Compound; Symmetry; Case; experimental value; Method; Remark; Result
anatase TiO2; I41/amd, no. 141; +1% [001] uniaxial strain; unstrained TiO2 (anatase, I41/amd): smallest direct gap 3.98 eV (experiment quoted from earlier work); revPBE; -; computed smallest direct gap 2.394 eV
GaOsBa2O6; Fm-3m, no. 225; -; -; r²SCAN; not the ground state; volume per atom 12.8 Å^3/atom
CaCu5-type LaNi5; P6/mmm; -0.8% biaxial strain in the (0001) plane; unstrained LaNi5 (CaCu5 type, P6/mmm): a = 5.016, c = 3.982 Å, density 8.3 g/cm³ (X-ray density from lattice constants); GGA-PBEsol; -; "lattice parameter a 4.877 angstrom; unit cell dimension c 3.943 angstrom; D_calc 8.839 g/cm³; mean nearest-neighbour distance 2.488 angstrom; shortest Ni–X distance (X in the first shell) 2.423 angstrom; longest Ni bond length in the first coordination shell 2.439 angstrom"
HfSi3O8; C2, no. 5; -; -; GGA-PBE; -; computed energy gap 5.19 eV
cubic perovskite NbNaO3; -; -; band gap 3.29 eV (cubic perovskite); HSEsol; -; computed energy gap 2.82 eV
Ca2BaS3; P-3m1, no. 164; -; -; PBE0@PBE; -; computed smallest direct gap 4.314 eV
In2AlGaO6; R3; -1% biaxial strain in the (0001) plane; -; mBJ; -; computed smallest direct gap 3.932 eV
zinc-blende SiGe; -; -; -; HSE06; -; computed smallest direct gap 2.191 eV
Zn2SSe; P3m1; -2.4% biaxial strain in the (0001) plane; -; AM05; -; computed smallest direct gap 1.456 eV
HfSiO4; F-43m, no. 216; -; HfSiO4 (hafnon (zircon structure), I41/amd): formation enthalpy -2050.6 kJ/mol (298 K, drop solution calorimetry); AM05; -; formation enthalpy -2.96 eV per atom
CaCo2O4; Pmmn; -; -; LDA; doubtful; me* 1.05 m₀
HgRbF3; Pm-3m, no. 221; +1% equibiaxial strain in (001); -; HSE06@PBE; -; computed smallest direct gap 4.861 eV
Ir4SiGe3; R3, no. 146; -; -; SevenNet-l3i5 (machine-learned potential); -; volume per atom 15.1 Å^3/atom
FeCo; Cmmm, no. 65; uniaxial ε_[100] = +4.5%, ε⊥ = 0; unstrained FeCo (CsCl type (B2), Pm-3m): saturation moment per atom 2.35 μB (atomically ordered); WC; -; magnetic moment per atom 2.20 μB/atom
rock-salt LiH; -; uniaxial ε_[111] = +2%, ε⊥ = 0; -; GW (G0W0 from PBEsol); -; computed energy gap 4.74 eV
HCoO2; Pmn21; on the lattice of HFeO2; -; r2SCAN+rVV10; -; computed smallest direct gap 0.750 eV
4H-SiC; P63mc; -1% biaxial strain in the (0001) plane; unstrained SiC (4H, P63mc): hole mass 1 m_e (density-of-states); LDA; -; "direction-averaged hole mass mh (harmonic mean) 0.783 m₀; strain energy 4.026 meV atom⁻¹; average in-plane normal stress (+ tensile, − compressive) -6.523 GPa"
NiLu2Si3; P-6m2, no. 187; -; -; PET-OMat-S (machine-learned potential); -; bulk modulus 99 GPa
matlockite-type SrFCl; P4/nmm, no. 129; +1.2% equibiaxial strain in (001); -; revPBE; -; direction-averaged hole mass mh (harmonic mean) 1.579 m₀
GaIn3PAs3; R3m, no. 160; +3% [11-20] uniaxial strain; -; PW91; -; volume per atom 28.1 Å^3/atom
In2CO; P-6m2, no. 187; -; -; MACE-MPA-0 (machine-learned potential); without LO-TO splitting; ω_max(Γ) 310 cm⁻¹
Pb2KSbF2; P-6m2, no. 187; under 2 GPa; -; GGA-PBEsol; -; "lattice parameter a 3.899 angstrom; unit cell dimension c 10.59 angstrom; D_calc 7.306 g/cm³; mean nearest-neighbour distance 2.819 angstrom; mean distance between the antimony site and the 6 closest atoms 3.011 angstrom"
SnHfO4; P-4m2, no. 115; -; -; GGA-PBEsol; -; "frequency of the lowest Γ-point optical mode (negative values denote imaginary frequencies) 37.41 cm⁻¹; average electronic part of the relative permittivity 5.251; mean long-wavelength refractive index 2.292"
TiS2; P-3m1; +1.5% biaxial strain in the (0001) plane, other dimensions held; -; LDA; -; frequency of the lowest Γ-point optical mode (negative values denote imaginary frequencies) 158.6 cm⁻¹
ZrHf5N6; P2/m, no. 10; -1% equibiaxial strain in (001); -; PET-OMat-S (machine-learned potential); -; volume per atom 11.6 Å^3/atom
β-Sn; I41/amd, no. 141; -2.4% [110] uniaxial strain; unstrained Sn (I41/amd): volume 27.05 Å³/atom (diffraction); PBE+D3(BJ); -; volume per atom 26.7 Å^3/atom
MoSSe; P-3m1, no. 164; in the HfSSe lattice; -; LDA; doubtful; electronic DOS in a window of about ±0.2 eV centered on the Fermi energy 0.528 states/eV per atom
SnTiCaSrO6; P4mm, no. 99; -; -; SevenNet-l3i5+D3(BJ) (machine-learned potential); without LO-TO splitting; ω_max(Γ) 774 cm⁻¹
PbTiCl3I3; -; sheet; -; HSEsol; -; computed energy gap 2.26 eV
wurtzite GaAs; P63mc, no. 186; -2.4% equibiaxial strain in (0001); GaAs (P63mc): highest zone-centre phonon 267 cm⁻¹ (nanostructure, Raman scattering at room temperature); PBE+D3(BJ); without LO-TO splitting; ω_max(Γ) 283 cm⁻¹
WPBr; P-6m2; -; -; rev-vdW-DF2; -; volume per atom 18.4 Å^3/atom
2H-SnS2; -; -; bulk modulus 29 GPa (berndtite, single crystal, isothermal, linear P-V fit to 5 GPa, static compression); PBE+D3(BJ); -; bulk modulus 36 GPa